DFT results

Within r2SCAN meta-GGA, KBe$_{2}$B$_{2}$O$_{4}$(BO$_{3}$) [#31] is found to have an atomic volume of 11 Å^3/atom. Experiment gives it a volume of 11.23 Å³/atom (293 K, diffraction).

LaPd$_{6}$Sn$_{4}$ [#187] was studied in r2SCAN meta-GGA, where its atomic volume equals 20 Å^3/atom.

Sc$_{3}$AgAu [#63] was studied in r2SCAN meta-GGA, where its atomic volume equals 21 Å^3/atom.

FeCuSb$_{6}$ [#12] was studied in r2SCAN meta-GGA, where its atomic volume equals 25 Å^3/atom.

Within r2SCAN meta-GGA, Dy$_{2}$Mn$_{3}$Cu$_{9}$P$_{7}$ [#174] is found to have an atomic volume of 14 Å^3/atom. In the lab, it shows a volume of 14.34 Å³/atom (173 K, diffraction).

La$_{4}$FeSi [#2] was studied in r2SCAN meta-GGA, where its atomic volume equals 30 Å^3/atom.

Ca$_{2}$Pd$_{5}$P$_{2}$ [#123] was studied in r2SCAN meta-GGA, where its atomic volume equals 17 Å^3/atom.

Sr3Y3MgS8 [R-3m] was studied in r2SCAN+rVV10, where its atomic volume equals 25 Å^3/atom.

Within r2SCAN+rVV10, Sn2GeBr6 [P-3m1] is found to have an atomic volume of 32 Å^3/atom.

Within r2SCAN meta-GGA, Ba$_{4}$Cu$_{6}$F$_{19}$ [#197] is found to have an atomic volume of 14 Å^3/atom.

Nb$_{2}$NiPd [#123] was studied in r2SCAN meta-GGA, where its atomic volume equals 15 Å^3/atom.

NiPt6Al2 [Fmmm] was studied in r2SCAN meta-GGA, where its atomic volume equals 14 Å^3/atom.

C6H4CsNO3 [P21/c] was studied in r2SCAN+rVV10, where its atomic volume equals 12 Å^3/atom. Experiment gives it a volume of 12.73 Å³/atom (296 K, diffraction).

Within r2SCAN+rVV10, Cs$_{2}$Li$_{2}$NpSe$_{4}$ [#12] is found to have an atomic volume of 29 Å^3/atom.

MgFe2SnO6 [R3] was studied in r2SCAN+U, where its atomic volume equals 11 Å^3/atom.

Within r2SCAN meta-GGA, Sc$_{4}$PtGeO [#63] is found to have an atomic volume of 18 Å^3/atom.

Within r2SCAN meta-GGA, Sr3CaPt2 [C2/m] is found to have an atomic volume of 35 Å^3/atom.

GdRuIrGe$_{2}$ [#119] was studied in r2SCAN meta-GGA, where its atomic volume equals 18 Å^3/atom.

CaZnTi$_{2}$O$_{6}$ [#15] was studied in r2SCAN meta-GGA, where its atomic volume equals 14 Å^3/atom.

Within r2SCAN meta-GGA, YCu2Ga [P63/mmc] is found to have an atomic volume of 17 Å^3/atom.

Cu2ZnAlTe4 [I-42m, no. 121] was studied in r2SCAN+rVV10, where its atomic volume equals 27 Å^3/atom.

Within r2SCAN meta-GGA, SrCa$_{4}$Cu$_{2}$N$_{4}$ [#130] is found to have an atomic volume of 18 Å^3/atom.

Within r2SCAN meta-GGA, HfTiZnAl [#99] is found to have an atomic volume of 17 Å^3/atom.

Within r2SCAN meta-GGA, Pd$_{3}$Bi$_{4}$ [#12] is found to have an atomic volume of 24 Å^3/atom.